Au$_2$PdSe [Cmcm] by DFT-HSE06 -> calculated VBM–CBM gap 0.00 eV
NbCd3 [Pm-3m] by DFT-PBEsol -> calculated VBM–CBM gap 0.00 eV
Ba$_3$GeO [Pm$\bar{3}$m] by r2SCANh -> calculated VBM–CBM gap 0.20 eV [observed: Ba3GeO (Pnma): optical gap 0.58 eV (at an unstated temperature, by diffuse reflectance, on a polycrystal)]
CrB-type GeY by DFT (LDA) -> calculated VBM–CBM gap 0.00 eV [observed: band gap 0 eV (metallic, no gap)]
ZnCdS2 [P4/nmm], 2 + 2 superlattice by DFT-HSE06 -> calculated VBM–CBM gap 0.97 eV
MgMnSe2 [P4/mmm], 1 + 1 superlattice by HISS (remark: not the ground state) -> calculated VBM–CBM gap 1.49 eV
Ga$_2$Mg$_2$S$_5$, atomically thin sheet, two stacked monolayers, same orientation, sulfur above deeper-lying sulfur by HSE06+D3 -> calculated VBM–CBM gap 2.47 eV
ZrRu2Si2 [I4/mmm] by DFT-r2SCAN -> calculated VBM–CBM gap 0.00 eV
As$_2$In$_2$SSeZn$_2$ [Pm], superlattice with a 2 + 2 repeat by GW (G₀W₀@HSE06) -> calculated VBM–CBM gap 1.13 eV
C$_2$Hf$_2$Si$_2$TiZr [P1], superlattice with a 2 + 2 repeat by DFT-r2SCAN -> calculated VBM–CBM gap 0.00 eV
AgHf$_2$N [P6$_3$/mmc] by DFT-HSE06 -> calculated VBM–CBM gap 0.00 eV
Rb2TeSeS4 [P1] by evGW@r2SCAN -> calculated VBM–CBM gap 2.70 eV
Bi$_2$Hg$_4$Sr [R$\bar{3}$m] by MS-B86bl -> calculated VBM–CBM gap 0.00 eV
AgAuCuS$_2$ [P4/mmm], superlattice with a 1 + 1 repeat by PBEsol+SOC -> calculated VBM–CBM gap 0.00 eV
antiperovskite NTi$_3$Tl by PBEsol+DMFT -> calculated VBM–CBM gap 0.00 eV
At$_2$Pb, atomically thin sheet, 2L, θ = 180°, At atop At by r2SCAN+rVV10+SOC -> calculated VBM–CBM gap 1.00 eV
Ga4Se4TeS [Pmm2], 2 + 2 superlattice by DFT-HSE06 -> calculated VBM–CBM gap 2.66 eV
FeMnNi$_4$Pt$_2$ [P$\bar{4}$m2], superlattice with a 1 + 1 repeat by DFT-PBEsol -> calculated VBM–CBM gap 0.00 eV
CNbSe$_2$Ta, atomically thin sheet, parallel bilayer, Se-on-Se stacking by r2SCAN+D3(BJ) -> calculated VBM–CBM gap 0.00 eV
BrGeI [P$\bar{3}$m1], superlattice with a 2 + 2 repeat by TASK -> calculated VBM–CBM gap 3.09 eV
SSe$_6$TeZr$_4$ [Pm] by HSE06+D3(BJ) -> calculated VBM–CBM gap 0.36 eV
defect chalcopyrite mercury thiogallate by HSE06@PBE -> calculated VBM–CBM gap 2.68 eV [observed: band gap 2.84 eV (single crystal, photoelectric measurements)]
TaAs2 [C2/m] by DFT-HSE06 -> calculated VBM–CBM gap 0.00 eV
Se$_4$WZr [R3m], superlattice with a 1 + 1 repeat by DFT-r2SCAN -> calculated VBM–CBM gap 0.00 eV
AlGaN$_2$ [R3m], superlattice with a 1 + 1 repeat by DFT-HSE06 -> calculated VBM–CBM gap 4.08 eV
HfSe$_8$Si$_2$Zr [I$\bar{4}$] by DFT-HSE06 -> calculated VBM–CBM gap 0.50 eV
Ir$_2$PdPt$_2$V [Cm], superlattice with a 2 + 2 repeat by DFT-HSE06 -> calculated VBM–CBM gap 0.00 eV
GeLaNiSn [Cmcm] by DFT-PBEsol -> calculated VBM–CBM gap 0.00 eV
As$_5$P$_5$Sb$_2$ [Pm], superlattice with a 1 + 1 repeat by EV93 -> calculated VBM–CBM gap 0.00 eV
GeSe$_4$Sn [P222$_1$], superlattice with a 4 + 4 repeat by DD-PBE0 -> calculated VBM–CBM gap 2.28 eV
FeRuTa$_4$V$_2$ [P4/mmm], superlattice with a 1 + 1 repeat by DFT-r2SCAN -> calculated VBM–CBM gap 0.00 eV
B$_2$CLa$_2$NRh$_2$ [P4mm], superlattice with a 1 + 1 repeat by DFT-HSE06 -> calculated VBM–CBM gap 0.00 eV